Simulation summary

* PbSbF5 [Cc]: HSE06+BSE binding energy of the lowest direct exciton 0.967 eV, energy of the lowest bright exciton 4.855 eV, refractive index at 589 nm with excitons 1.975
* triclinic C4H5F3O3 [P-1], 4.5 GPa: HSE06+BSE binding energy of the lowest direct exciton 3.719 eV, energy of the lowest bright exciton 5.486 eV, refractive index at 589 nm with excitons 1.631
* rhombohedral Na3InCl6 [R3], 4 GPa: HSE06+BSE binding energy of the lowest direct exciton 1.338 eV, energy of the lowest bright exciton 4.355 eV, refractive index at 589 nm with excitons 1.872
* triclinic CH3F2NOS [P-1], ε_biax = +2% in the (100) plane: HSE06+BSE binding energy of the lowest direct exciton 3.114 eV, energy of the lowest bright exciton 5.257 eV, refractive index at 589 nm with excitons 1.570
* rhombohedral PbB2ZrO6 [R-3], 12 GPa: HSE06+BSE binding energy of the lowest direct exciton 0.531 eV, energy of the lowest bright exciton 4.750 eV, refractive index at 589 nm with excitons 2.183
* monoclinic LaYTa2O8 [P2]: HSE06+BSE (remark: doubtful) binding energy of the lowest direct exciton 1.241 eV, energy of the lowest bright exciton 5.132 eV, onset of strong absorption (10 per μm) 5.033 eV, reflectance at 589 nm 12.92 %, refractive index at 589 nm 2.122
* Ar [Fm-3m], at 2 GPa: HSE06+BSE binding energy of the lowest direct exciton 1.798 eV, energy of the lowest bright exciton 8.803 eV, refractive index at 589 nm with excitons 1.508 [measured: Ar (Fm-3m) at ambient pressure: exciton binding = 2.06 eV (by optical transmission); Ar (solid, Fm-3m) at ambient pressure: refractive index = 1.29 (20 K)]
* trigonal ZnAg2C2O6 [P-3]: HSE06+BSE binding energy of the lowest direct exciton 1.029 eV, energy of the lowest bright exciton 3.199 eV, refractive index at 589 nm with excitons 1.899
* cubic PbLa2O4 [Fd-3m], cell parameters taken from BaLa2O4: HSE06+BSE (remark: doubtful) binding energy of the lowest direct exciton 0.559 eV, energy of the lowest bright exciton 3.543 eV, refractive index at 589 nm with excitons 2.293
* SrO2 [Pnma], -0.8% biaxial strain in the (001) plane: HSE06+BSE binding energy of the lowest direct exciton 2.572 eV
* cubic perovskite NaNbO3: HSE06+BSE binding energy of the lowest direct exciton 0.301 eV, energy of the lowest bright exciton 3.531 eV, refractive index at 589 nm with excitons 2.499
* cubic HfSiO4 [F-43m], uniaxial strain ε = -2.4% along [110]: G0W0+BSE binding energy of the lowest direct exciton 1.245 eV, refractive index at 589 nm with excitons 1.583
* monoclinic ZrS2O8 [C2/m], cell parameters taken from PtS2O8: HSE06+BSE binding energy of the lowest direct exciton 1.917 eV, energy of the lowest bright exciton 4.195 eV, onset of strong absorption (10 per μm) 4.300 eV, reflectance at 589 nm 8.166 %, refractive index at 589 nm 1.800
* tetragonal Tl2MgCl2I2 [I4/mmm], 1.5 GPa: HSE06+BSE binding energy of the lowest direct exciton 0.378 eV, energy of the lowest bright exciton 3.450 eV, refractive index at 589 nm with excitons 2.555
* C2ZnN2Se2 [C2/m], at 0.5 GPa: HSE06+BSE binding energy of the lowest direct exciton 0.748 eV
* orthorhombic C2N2Te [Cmce], 4.5 GPa: HSE06+BSE binding energy of the lowest direct exciton 0.867 eV, refractive index at 589 nm with excitons 2.206
* GdCuF6 [R-3m]: HSE06+BSE (remark: doubtful) binding energy of the lowest direct exciton 2.516 eV, energy of the lowest bright exciton 2.649 eV
* HfGeO4 [I-4m2], on the lattice of TiGeO4: G0W0+BSE binding energy of the lowest direct exciton 0.829 eV, energy of the lowest bright exciton 6.052 eV, refractive index at 589 nm with excitons 1.935
* rhombohedral CS2 [R-3c]: HSE06+BSE binding energy of the lowest direct exciton 3.058 eV
* rhombohedral SrK6F8 [R-3]: HSE06+BSE binding energy of the lowest direct exciton 1.525 eV, energy of the lowest bright exciton 6.000 eV, refractive index at 589 nm with excitons 1.492
* Na3TaF8 [C2/c], at 4 GPa: evGW0+BSE binding energy of the lowest direct exciton 3.330 eV, energy of the lowest bright exciton 8.130 eV, refractive index at 589 nm with excitons 1.460
* tetragonal Ca2TiGeO6 [I4/m]: G0W0+BSE binding energy of the lowest direct exciton 0.845 eV, energy of the lowest bright exciton 4.645 eV, reflectance at 589 nm 12.84 %, refractive index at 589 nm 2.117
* triclinic C14H12N2O4 [P-1]: HSE06+BSE binding energy of the lowest direct exciton 2.719 eV, energy of the lowest bright exciton 3.414 eV
* triclinic C5H3ClN2O2 [P1], 2 GPa: HSE06+BSE binding energy of the lowest direct exciton 2.660 eV, energy of the lowest bright exciton 2.668 eV